At the DFT (r2SCAN) level, CsRbMg2Sb2 (P4mm) shows an atomic volume of 35.7 Å³ per atom. At the MACE-MPA-0 (machine-learned potential) level, Sc2InGaN4 (R3m) shows an atomic volume of 11.4 Å³ per atom. At the PET-OMAD-S (machine-learned potential) level, NaLiBe2Sb2 (P-3m1) shows an atomic volume of 19.4 Å³ per atom. At the DFT-PBEsol level, Zr2Ti2CN (Cmmm) shows an atomic volume of 14.2 Å³ per atom. According to DFT-PBEsol, PtAu2 (I4/mmm) has an atomic volume of 16.3 Å³ per atom. Experiment gives As2Se3 (P21/c) a volume of 25.62 Å³/atom (diffraction). At the rev-vdW-DF2 level, As2Se3 (Pnma) (remark: doubtful: it relaxed to a cell whose proportions differ from the given one's by over 8%) shows an atomic volume of 25.1 Å³ per atom. According to HISS+SOC, AuBiOTe (P4/nmm) has an atomic volume of 20.7 Å³ per atom. According to DFT-PBEsol, Na2BiInTe4 (P2/m) has an atomic volume of 30.9 Å³ per atom. According to hybrid DFT (HSE06), Sr2AgCuS4 (C2/m) has an atomic volume of 24.1 Å³ per atom. In the lab, CsNbO3 (P21/c) shows a volume of 18.67 Å³/atom (diffraction). According to PET-OMat-S (machine-learned potential), CsNbO3 (P4mm) has an atomic volume of 18.9 Å³ per atom. At the TM level, ordered BaGa0.5Al0.5 (R3m) shows an atomic volume of 38.7 Å³ per atom. According to DFT (r2SCAN), CaIn3Zn (I4mm) has an atomic volume of 24.8 Å³ per atom. According to DFT (r2SCAN), Ge7STe6 (R-3m) has an atomic volume of 25.5 Å³ per atom. According to DFT (r2SCAN), Hf2GaBi3 (P-4m2) (-4.5% biaxial strain in the (001) plane) has an atomic volume of 22.6 Å³ per atom. According to hybrid DFT (HSE06), TlNbO4 (P2/c) has an atomic volume of 12.7 Å³ per atom. At the hybrid DFT (HSE06) level, Pb3Zr2SnO9 (P3m1) shows an atomic volume of 14.3 Å³ per atom. At the PET-OMat-S (machine-learned potential) level, trirutile MgBi2O6 ((001) in-plane biaxial strain of +0.5%) shows an atomic volume of 13.5 Å³ per atom. According to PET-OMat-S (machine-learned potential), In4Sn (C2/m) (+1.5% biaxial strain in the (001) plane) has an atomic volume of 28.0 Å³ per atom. According to PET-OMAD-S (machine-learned potential), ScIn2AlN4 (R-3m) has an atomic volume of 11.1 Å³ per atom. According to hybrid DFT (HSE06), CdMgPt2Al (I-4m2) has an atomic volume of 18.1 Å³ per atom. In the lab, unstrained BaZnTe2O7 (Ama2) shows a volume of 14.12 Å³/atom (296 K, diffraction). According to r2SCAN+D3(BJ)+SOC, BaZnTe2O7 (Ama2) ((001) in-plane biaxial strain of -2%) has an atomic volume of 13.6 Å³ per atom. At the hybrid DFT (HSE06) level, Mn2NiPt9 (P-3m1) ((0001) in-plane biaxial strain of +2.4%) (remark: doubtful) shows an atomic volume of 15.3 Å³ per atom. At the HSE06+D3 level, PF3 (Ama2) shows an atomic volume of 18.3 Å³ per atom. At the hybrid DFT (HSE06) level, Ta2Ti2C3 (R3m) shows an atomic volume of 11.8 Å³ per atom.